DFT results

intermetallic Co7Pd2 in P-31m, #162 / r2SCAN / average DOS within approximately ±0.2 eV of the Fermi level 0.775 states/eV per atom / spin polarization near E_F -67.01 % / highest spin magnetic moment among all atomic sites 2.090 Bohr magnetons
RhNiCu3Al5 in P4mm / WC / average DOS within approximately ±0.2 eV of the Fermi level 0.311 states/eV per atom
K2Na2CuPdS4 in Cm, #8 / PBEsol / average DOS within approximately ±0.2 eV of the Fermi level 0.255 states/eV per atom
Sc2AsSb in R-3m / PBEsol / average DOS within approximately ±0.2 eV of the Fermi level 0.199 states/eV per atom / average Fermi velocity 6.691 10⁵ m/s / G_H 44.09 GPa / aggregate Young's modulus Y (VRH) 112.1 GPa / energy relative to the P63/mmc phase 6.98 meV per atom / Poisson's ratio (Voigt–Reuss–Hill average) 0.271
Ti2BiAs (titanium bismuth arsenide) in R-3m, #166, in the Zr2BiAs lattice / WC / average DOS within approximately ±0.2 eV of the Fermi level 0.839 states/eV per atom / average Fermi velocity 2.217 10⁵ m/s
Zr2CoNiSi2 (zirconium cobalt nickel silicide) in C2/m, #12 / LDA / average DOS within approximately ±0.2 eV of the Fermi level 0.604 states/eV per atom
Ru2HfGe2 in I4/mmm / PBEsol / average DOS within approximately ±0.2 eV of the Fermi level 0.372 states/eV per atom
NiO (nickel oxide) in I4/m, #87, in the ZnO lattice / PBEsol / average DOS within approximately ±0.2 eV of the Fermi level 0.968 states/eV per atom / spin polarization near E_F -59.93 % / highest spin magnetic moment among all atomic sites 1.494 Bohr magnetons; vs expt.: unstrained NiO (Fm-3m): ordered moment = 2 μB (for Ni, bulk)
intermetallic Ni2AuSn2 in P3m1, #156 / r2SCAN / average DOS within approximately ±0.2 eV of the Fermi level 0.383 states/eV per atom
intermetallic Zr4InBi in Cmmm, #65, ε_biax = +1% in the (100) plane / r2SCAN / average DOS within approximately ±0.2 eV of the Fermi level 0.617 states/eV per atom / E_strained − E_unstrained 2.598 meV per atom / mean biaxial stress (tension positive) 1.776 GPa
intermetallic Ti3MoAl2 in P-3m1, #164, +1.5% strain applied along the [0001] axis / r2SCAN+rVV10 (remark: doubtful: the average over energy may be far from the value at the Fermi level itself, and can even change the other way) / average DOS within approximately ±0.2 eV of the Fermi level 0.413 states/eV per atom
intermetallic CoAl5 in P-3m1, #164, in the PtAl5 lattice / r2SCAN+SOC / average DOS within approximately ±0.2 eV of the Fermi level 0.436 states/eV per atom / highest spin magnetic moment among all atomic sites 0.987 Bohr magnetons / maximum absolute site-resolved orbital moment m_orb 0.038 Bohr magnetons
intermetallic HfCoAl5 in P4/mmm, #123 / r2SCAN / average DOS within approximately ±0.2 eV of the Fermi level 0.303 states/eV per atom
HfCo3B2 (hafnium cobalt boride) in P6/mmm, #191, in the VCo3B2 lattice / r2SCAN+rVV10 / average DOS within approximately ±0.2 eV of the Fermi level 0.402 states/eV per atom / spin polarization near E_F 7.04 % / highest spin magnetic moment among all atomic sites 0.059 Bohr magnetons
Ir2Ge3 (iridium germanide) in C2/c, #15, in the Co2Ge3 lattice / mBEEF / average DOS within approximately ±0.2 eV of the Fermi level 0.254 states/eV per atom
ZrSi3C2Ge2 in Cm, #8, 1.5 GPa / PBEsol / average DOS within approximately ±0.2 eV of the Fermi level 0.129 states/eV per atom
La2NBr2 in P-3m1, #164 / r2SCAN+D3(BJ) / average DOS within approximately ±0.2 eV of the Fermi level 0.378 states/eV per atom
VRh7 in P-6m2, on the lattice of VCo7 / TASK / average DOS within approximately ±0.2 eV of the Fermi level 0.803 states/eV per atom
Mg2Ni2Si3 (magnesium nickel silicide) in C2/m, #12, -1% strain applied along the [100] axis / PBEsol / average DOS within approximately ±0.2 eV of the Fermi level 0.296 states/eV per atom / E_strained − E_unstrained 0.836 meV per atom / axial stress under uniaxial loading (tensile positive) -1.864 GPa
intermetallic Ta4Pt5 in I4/mmm, #139 / optB86b-vdW / average DOS within approximately ±0.2 eV of the Fermi level 0.953 states/eV per atom
Mn3Si (manganese silicide) in Pm-3n, #223, 2 GPa / HSE06 / average DOS within approximately ±0.2 eV of the Fermi level 0.396 states/eV per atom / spin polarization near E_F -43.74 % / highest spin magnetic moment among all atomic sites 4.002 Bohr magnetons; vs expt.: Mn3Si (Fm-3m) at ambient pressure: ordered moment = 1.72 μB (single crystal, for Mn, single-crystal neutron diffraction)
Pd3Si (palladium silicide) in Pm-3m, #221 / SCAN / average DOS within approximately ±0.2 eV of the Fermi level 0.269 states/eV per atom / average Fermi velocity 2.444 10⁵ m/s
CaAgAs (calcium silver arsenide) in P-6m2, #187 / PBEsol / average DOS within approximately ±0.2 eV of the Fermi level 0.156 states/eV per atom
intermetallic Co3Ga2In2 in R-3m, #166, +1.5% biaxial (10-10) strain at constant perpendicular cell length / r2SCAN / average DOS within approximately ±0.2 eV of the Fermi level 0.876 states/eV per atom / E_strained − E_unstrained 6.149 meV per atom / mean biaxial stress (tension positive) 4.439 GPa
Si2Te5 in C2/m / HLE17 / average DOS within approximately ±0.2 eV of the Fermi level 0.226 states/eV per atom
Np in Im-3m, #229 / LAK / average DOS within approximately ±0.2 eV of the Fermi level 3.363 states/eV per atom / average Fermi velocity 2.907 10⁵ m/s
intermetallic CoPd2Zn in P4mm, #99, ε_biax = +1.5% in the (001) plane / MVS / average DOS within approximately ±0.2 eV of the Fermi level 0.648 states/eV per atom / average Fermi velocity 3.388 10⁵ m/s / spin polarization near E_F -51.96 % / highest spin magnetic moment among all atomic sites 1.947 Bohr magnetons
La2Cu2AlInGa4 in Pmm2, #25, ε_biax = -0.75% in the (100) plane / r2SCAN / average DOS within approximately ±0.2 eV of the Fermi level 0.268 states/eV per atom / E_strained − E_unstrained 1.260 meV per atom / mean biaxial stress (tension positive) -1.362 GPa
WCo3 in Pm-3n / HSE06 / average DOS within approximately ±0.2 eV of the Fermi level 0.335 states/eV per atom / spin polarization near E_F -83.35 % / highest spin magnetic moment among all atomic sites 1.287 Bohr magnetons
intermetallic La4Ag2PbGa in R-3m, #166 / MS0 / average DOS within approximately ±0.2 eV of the Fermi level 1.022 states/eV per atom
intermetallic Pd3Ga in P6_3/mmc, #194, in the Pd3Al lattice / LDA+SOC / average DOS within approximately ±0.2 eV of the Fermi level 0.871 states/eV per atom
intermetallic Nb2Al in I4/mmm, #139, in the Nb2In lattice / HISS / average DOS within approximately ±0.2 eV of the Fermi level 0.588 states/eV per atom / average Fermi velocity 4.566 10⁵ m/s